DFT results

NbTaSi2C4 (space group P3m1) (-0.8% uniaxial strain along [11-20]) was studied in DFT-PBEsol, where its theoretical band gap equals 0.00 eV.

Within DFT-r2SCAN, LaOsSi3 (space group I4mm) (at the lattice parameters of LaFeSi3) is found to have a lowest optical phonon frequency at Γ (imaginary shown as negative) of 133.0 cm^-1.

delafossite YCuO2 (space group R-3m) (+2% (11-20) biaxial strain, out-of-plane dimension fixed) was studied in vdW-DF3-opt1, where its E_strain equals 10.82 meV per atom and its avg. in-plane stress (+ = tension) equals 6.115 GPa.

Within DFT-HSE06, Sc3HfAl2C2 (space group P3m1) is found to have an average DOS within approximately ±0.2 eV of the Fermi level of 0.362 states/eV per atom.

When LaCN2Cl (P21/m) is measured, the volume is 15.92 Å³/atom (diffraction). Within PET-MAD-S 1.6 (machine-learned potential), LaCN2Cl (space group P21/m) is found to have a volume of 16.1 Å^3/atom.

Within r2SCAN+rVV10, BaCdGa3 (space group I-4m2) is found to have a formation energy of -0.46 eV per atom.

Within mBEEF, SrMgTl2 (space group Fm-3m) is found to have a volume of 28.4 Å^3/atom.

As measured, BaO (Fm-3m) has a highest zone-centre phonon of 146 cm⁻¹ (infrared TO mode). rock salt BaO (space group Fm-3m) was studied in DFT (LDA) (remark: without LO-TO splitting), where its top zone-centre optical mode equals 107 cm^-1.